We ran DFT-PBE on strontium tantalum oxynitride (space group P4/mbm) and found that its V/N is 13.2 Å³/atom. We ran DFT-r2SCAN on Cr3FeO6 (space group R3) and found that its V/N is 9.8 Å³/atom. In experiments on FeOCl (Pmmn), the volume is 16.47 Å³/atom (diffraction). We ran r2SCAN+rVV10 on iron oxychloride (space group Pmn2_1) and found that its V/N is 17.6 Å³/atom. We ran r2SCAN+D4 on Cu2Y2SeS3 (space group P-1) and found that its V/N is 18.9 Å³/atom. When Br2·H2O (space group C2/c) is calculated with r2SCAN+rVV10, the V/N is 17.8 Å³/atom. When Tl2La (space group Imma) is calculated with DFT-r2SCAN, the V/N is 29.8 Å³/atom. We ran DFT-PBE on GaCuBr4 (space group I-4) and found that its V/N is 33.5 Å³/atom. In the lab, PaO (Fm-3m) shows a volume of 15.26 Å³/atom (diffraction). When protactinium monoxide (space group Fm-3m) (NSP calculation) is calculated with DFT-r2SCAN, the V/N is 14.9 Å³/atom. When RbLi4Br5 (space group I-4) is calculated with DFT-r2SCAN, the V/N is 28.9 Å³/atom. When Rb2TlLuF6 (space group P1) is calculated with DFT-HSE06, the V/N is 21.2 Å³/atom. We ran DFT-r2SCAN on YNa2SbS4 (space group P2/m) and found that its V/N is 22.8 Å³/atom. We ran r2SCAN+U on AgMn(CO3)2 (space group P-1) and found that its V/N is 10.9 Å³/atom. In the lab, KBe2(BO3)F2 (R-3c) shows a volume of 11.75 Å³/atom (291 K, diffraction). We ran r2SCAN+rVV10 on KBBF (space group R-3c) and found that its V/N is 11.2 Å³/atom. When MnNiP2 (space group P21/m) is calculated with r2SCAN+rVV10, the V/N is 11.9 Å³/atom. When AuZnRbSe2 (space group Cmme) is calculated with HSEsol, the V/N is 27.2 Å³/atom. When Mn2O(CN2) (space group P-6m2) is calculated with DFT-r2SCAN, the V/N is 10.9 Å³/atom. When Lu2ZnZrO6 (space group P-4m2) is calculated with DFT-HSE06, the V/N is 12.7 Å³/atom. We ran DFT-r2SCAN on Li2Ni3Co2O8 (space group P-1) and found that its V/N is 9.0 Å³/atom. We ran HSEsol on RbLiMgSe2 (space group I-4m2) and found that its V/N is 25.5 Å³/atom. Experiment gives HgTe (F-43m) a volume of 34.01 Å³/atom (diffraction). When mercury telluride (space group Pm-3n) is calculated with r2SCAN+rVV10, the V/N is 43.7 Å³/atom. We ran r2SCAN+U on Mn3La3Ca2O12 (space group P1) and found that its V/N is 12.2 Å³/atom. We ran DFT-r2SCAN on Ta6ZrB4C5 (space group R-3m) and found that its V/N is 10.6 Å³/atom. When VNi2KSe4 (space group Pma2) is calculated with DFT-r2SCAN, the V/N is 25.9 Å³/atom. When Hg3Na2F12 (space group P-1) is calculated with DFT-r2SCAN, the V/N is 15.0 Å³/atom. We ran DFT-PBE on Pt2MgLaSi (space group P4/nmm) and found that its V/N is 20.1 Å³/atom. Measurements on Co2CeSi2 (I4/mmm) find a volume of 15.34 Å³/atom (diffraction). When Co2CeSi2 (space group I4/mmm) is calculated with DFT-PBE, the V/N is 15.2 Å³/atom. We ran r2SCAN+U+rVV10 on V3TeBr4Cl3 (space group P1) and found that its V/N is 25.9 Å³/atom. When EuCaNH (space group R3m) is calculated with DFT-r2SCAN, the V/N is 16.7 Å³/atom. As measured, Na2ZnGeO4 (Pc) has a volume of 13.26 Å³/atom (diffraction). We ran DFT-HSE06 on Na2ZnGeO4 (space group Pc) and found that its V/N is 13.4 Å³/atom. When MoInF6 (space group R-3) is calculated with DFT-r2SCAN, the V/N is 14.4 Å³/atom. When FeLiSe2 (space group I-42d) is calculated with DFT-r2SCAN, the V/N is 23.1 Å³/atom. When Mn3Li3Na2O8 (space group P2/m) is calculated with r2SCAN+U, the V/N is 10.1 Å³/atom.